Compound	Space group	System	Method	Remark	Result	measured
MgTaN2	R-3m	-	HSE06	-	N(E) within ~0.4 eV of EF 0.217 states/eV per atom	-
InCuTi2	P4/mmm	-	HSE12s	-	N(E) within ~0.2 eV of EF 0.494 states/eV per atom; spin polarization near EF 9.41 %; maximum local spin moment 1.121 μB	-
Rb2AuH5	I4mm	-	PBEsol+SOC	doubtful: it includes the strain energy of another functional's geometry	heat of formation -0.20 eV/atom	-
Mg2SnGeN4	Pmn21	-1.5% uniaxial strain along [100]	PET-OMat-S+D3(BJ) (machine-learned potential)	-	elastic strain energy 2.104 meV/atom; uniaxial stress σ (positive in tension) -3.549 GPa	-
BiPt4Dy4Sb3	P-43m	-	PBEsol	-	spin polarization near EF -90.06 %; maximum local spin moment 4.809 μB	-
w-BN	P6_3mc	-	HSE06	-	calculated minimum direct band gap 9.948 eV	BN (hexagonal (h-BN), P63/mmc): smallest direct gap 6.45 eV (film, doped, 300 K, photocurrent excitation spectroscopy)
AlAu2Mg	P4/mmm	-	PBEsol	-	K0 115 GPa	-
TiHf3Mo2C3	P3m1	-	PBEsol	-	heat of formation -0.51 eV/atom	-
marcasite-type FeSe2	-	pressurized to 2 GPa	r²SCAN	-	longest Fe–neighbour distance in the first coordination sphere 2.366 Å; ΔV/V -1.519 %	-
La2PtSe	R-3m	-	HSE06	doubtful	mean magnitude of the group velocity on the Fermi surface 3.408 10⁵ m/s	-
Ga4AsSb3	I-42m	-	r²SCAN	-	cell volume per atom 27.2 Å3/atom	-
SnOsNbLi	F-43m	-	MACE-MPA-0+D3(BJ) (machine-learned potential)	-	aggregate compressional wave velocity VP 5.376 km/s; transverse sound velocity vt of the polycrystalline aggregate 2.601 km/s; Debye temperature from elastic constants 350.2 K	-
InPdAgSc	I-4m2	in the unit cell of ScIrPdIn	r²SCAN	without LO-TO splitting	highest optical phonon frequency at Γ 247 cm^-1	-
ZnHg3SeTe3	Cm	-	PBEsol	-	shear modulus (VRH average) 15.54 GPa; E_Hill 41.83 GPa; Poisson's ratio from the Hill-averaged bulk and shear moduli 0.346; aggregate compressional wave velocity VP 2.966 km/s; transverse sound velocity vt of the polycrystalline aggregate 1.440 km/s; Debye temperature from elastic constants 152.9 K	-
Li3RbCsBr5	Cm	-	PBEsol	-	K0 16 GPa	-
InCr4	I4/m	-	r2SCAN+rVV10	doubtful: it includes the strain energy of another functional's geometry	heat of formation 0.47 eV/atom	-